First-principles data

SG4 run on TiTaMoIr, (110) film, about 9 Å thick, with Rh for the outermost Ir finished: average DOS within approximately ±0.2 eV of the Fermi level = 0.681 states/eV per atom
r2SCAN run on Zr4GeC2As (P-6m2), (11-20) surface, 5.0 Å film finished: E_vac − EF = 3.47 eV
r²SCAN+rVV10 run on YCuMnTe3 (No. 63), two-dimensional crystal, 2 monolayers finished: E_vac − EF = 4.57 eV
OFR2 run on Ga8P3As2Sb3 (No. 156), neutral gallium monovacancy (V_Ga) (next to 4 P), 48-atom simulation cell, with respect to the elemental phases (remark: doubtful: it includes the strain energy of another functional's geometry) finished: energy of formation = 3.89 eV
MEAM (force field) run on Ca4Mg (No. 114) finished: elastic constant C44 = 6.79 GPa, Poisson's ratio (Voigt–Reuss–Hill average) = 0.344, polycrystalline P-wave velocity = 4.258 km/s, vt (polycrystal) = 2.075 km/s, elastic Debye temperature θD = 203.1 K
r2SCAN run on Ge4S2SeTe (No. 160), neutral selenium-on-tellurium antisite defect (Se_Te), 32-atom supercell finished: average outward relaxation of the first-neighbor shell around the defect = -0.054 Å, largest displacement of a host atom = 0.092 Å
PBEsol run on tetragonal Ru2Si3 (P-4c2) finished: average volume per atom = 13.6 Å3/atom; vs expt.: volume = 13.47 Å³/atom (diffraction)
r2SCAN run on TaTiAl2 (P4/mmm) finished: lattice constant a = 2.816 Å, unit cell dimension c = 24.70 Å, volumetric mass density = 7.194 g/cm³, average nearest-neighbor distance = 2.816 Å, mean bond length at the Ta site for 12-fold coordination = 2.860 Å
r2SCAN run on Ga4P3Sb (Cm), (010) surface, 7.9 Å film finished: E_surf = 0.70 J/m^2
HISS run on BaMgO2(010) surface (No. 62), 6.9 Å thick film (remark: doubtful: the cells may differ in a second way, such as a distortion that only some of them made, so their differences needn't come from the stated change) finished: ionization potential = 6.02 eV
HSE06 run on Ba8ZnGa2 (No. 12) finished: average DOS within approximately ±0.4 eV of the Fermi level = 0.823 states/eV per atom
DD-r²SCANH run on InGa6P7 (P1) finished: calculated max. energy gap near EF = 2.387 eV, calculated occupied-unoccupied gap = 2.387 eV